Calculated properties

GGA-PBEsol predicts that hexagonal Ag2O (space group P-3m1) has a cell volume per atom of 13.7 Å3/atom. As measured, Ag2O (Pn-3m) has a volume of 17.98 Å³/atom (diffraction). LDA+U predicts that CdCoO₃ (space group Pm-3m) (remark: doubtful: it includes the strain energy of another functional's geometry) has an energy relative to the P4/mmm phase of 25.71 meV atom⁻¹. r2SCAN meta-GGA gives Li₂TaNbO₆ (space group R3) (+0.8% biaxial strain in the (0001) plane) a calculated min. direct gap of 4.059 eV. BLYP predicts that copper (Cu) has a calculated E_gap of 0.00 eV. Measurements on it find a band gap of 0 eV (a metal, no gap). PBE+U gives Gd₂ScNbO₇ (space group Imma) a magnetic moment of 1.27 μB per atom. PET-MAD-S 1.6 (machine-learned potential) gives VTiSi2 (space group Cmmm) an E_form of -0.40 eV atom⁻¹. rVV10 gives magnesium oxide (MgO) (space group P4/mmm) a largest normal-mode wavenumber at the simulation cell's Brillouin-zone center of 636.0 cm-1. GLLB-SC gives TeBr2 (space group P42/mnm) a reciprocal of the direction-averaged inverse hole effective mass of 1.213 mₑ. LAK predicts that HfZr₂Ti₂N₅ (space group R3m) (+1.5% biaxial strain in the (0001) plane) has a near-Fermi-level density of states (DOS, window half-width ≈ 0.2 eV) of 0.375 states/eV per atom. PBE+U predicts that PZT 50/50 (Pb₂ZrTiO₆) (space group Pmm2) (remark: doubtful) has a reciprocal of the direction-averaged inverse hole effective mass of 0.587 mₑ. GGA-PBEsol predicts that Sc₂YAlO₆ (space group P-6m2) has a volumetric mass density of 4.137 g cm⁻³, a mean NN distance of 2.012 Å, a unit-cell parameter a of 3.453 Å, a unit-cell parameter c of 11.73 Å and an avg. NN distance at the Y site (5 neighbors) of 2.101 Å. LDA (VWN) gives Hf₂TiO₆ (space group P-3m1) a reciprocal of the direction-averaged inverse hole effective mass of 0.683 mₑ. GGA-PBEsol predicts that rock salt cesium bromide has a volumetric mass density of 3.787 g cm⁻³, a mean NN distance of 3.600 Å, a unit-cell parameter a of 7.200 Å and an avg. NN distance at the Cs site (6 neighbors) of 3.600 Å. Experimentally, CsBr (Fm-3m) has a = 7.23 Å (β, rock-salt). Experimentally, CsBr (CsCl type, Pm-3m) has a density of 4.44 g/cm³ (293 K). RPBE gives Nb₂S₅ (space group Pmmn) (remark: doubtful: it includes the strain energy of another functional's geometry) an E_form of -0.57 eV atom⁻¹. GGA-PBEsol gives TaNbCN (space group P3m1) (at 5 GPa) a cell volume per atom of 10.5 Å3/atom. DFT-LDA predicts that titanium phosphide (TiP) (space group Fm-3m) has an E_form of -1.23 eV atom⁻¹. As measured, TiP (hexagonal, P63/mmc) has a formation enthalpy of -283 kJ/mol (298 K).